Simulation summary

We ran PBE on ordered Mg$_{0.5}$Cd$_{0.5}$S (P3m1, trigonal) (uniaxial strain ε = +0.5% along [1-100]) and found that its computed smallest direct gap is 1.903 eV.

When MgSnZn$_2$O$_4$ (P3m1, trigonal) is calculated with MACE-MPA-0 (machine-learned potential), the formation energy is -1.71 eV per atom.

When Mn$_2$FeNi$_9$ (Cmmm, orthorhombic) (+2% isotropic strain within the (001) plane) is calculated with LDA, the magnetic moment is 1.13 μB per atom.

When Ca$_2$TiPbO$_6$ (Amm2, orthorhombic) is calculated with SevenNet-l3i5 (machine-learned potential), the lowest optical phonon at the zone centre (negative if imaginary) is -83.55 cm⁻¹.

We ran PBE+D3(BJ) on TiWMo₂Se₆Te₂ (Cm) (+1% biaxial strain parallel to (100), zero out-of-plane strain) and found that its density of states within about 0.4 eV of the Fermi level is 0.363 states/eV per atom, its energy relative to the unstrained cell is 2.071 meV/atom and its mean in-plane stress, positive in tension is 1.720 GPa.

When BaF2 (Fm-3m) is measured, the smallest direct gap is 11.0 eV (fluorite, single crystal, Γ15-Γ1 interband transition, above exciton peak, reflection spectra). We ran PBE+D3 on cubic BaF$_2$ (Fm-3m, cubic) and found that its computed smallest direct gap is 6.900 eV.

We ran PBEsol on LiZnNbO$_4$ (P4$_1$22, tetragonal) (uniaxial strain ε = -0.8% along [001]) and found that its hole mass (harmonic mean over directions) is 2.381 m_e, its energy relative to the unstrained cell is 0.214 meV/atom and its uniaxial stress, positive in tension is -0.666 GPa.

When Nb$_4$CN$_3$ (Cm, monoclinic) is calculated with BLYP (remark: doubtful: it includes the strain energy of another functional's geometry), the energy relative to the Cmm2 order is -1.163 meV/atom.

We ran r²SCAN on VTaNbC$_3$ (P3m1, trigonal) and found that its lattice constant a is 3.107 Å, its lattice constant c is 7.529 Å, its density is 9.522 g/cm³ and its mean distance to the nearest neighbour is 2.170 Å.

In the lab, unstrained LaAlO3 (perovskite, R-3c) shows a band gap of 5.6 eV. When cubic LaAlO3 (Pm-3m) (+2.25% shear strain between [110] and [001]) is calculated with PBE0@PBE, the computed smallest direct gap is 5.908 eV.

When ordered Cd$_{0.5}$Hg$_{0.5}$Te (P-4m2, tetragonal) is calculated with PBEsol, the elastic constant C44 is 19.64 GPa, the Poisson's ratio (Hill average) is 0.352, the longitudinal speed of sound in a polycrystal is 2.974 km/s, the transverse speed of sound in a polycrystal is 1.420 km/s and the elastic Debye temperature is 145.9 K.

When cubic Cs$_3$Sb (uniaxial strain ε = -3% along [110]) is calculated with PBE+rVV10L (remark: doubtful), the hole mass (harmonic mean over directions) is 0.663 m_e.

When Li$_2$MnFeO$_4$ (P2, monoclinic) (uniaxial strain ε = -0.75% along [010]) is calculated with PBEsol, the magnetic moment is 0.00 μB per atom.

We ran r²SCAN on RuBiO$_3$ (Pm-3m, cubic) and found that its formation energy is -0.80 eV per atom.

We ran PBEsol on NbGeSb (P4/nmm) (+1.5% uniaxial strain along [110]) and found that its volume is 18.9 Å³ per atom.

As measured, GaSe (P63/mmc) has a volume of 24.24 Å³/atom (diffraction). When β-GaSe is calculated with PBE+D3, the volume is 25.1 Å³ per atom.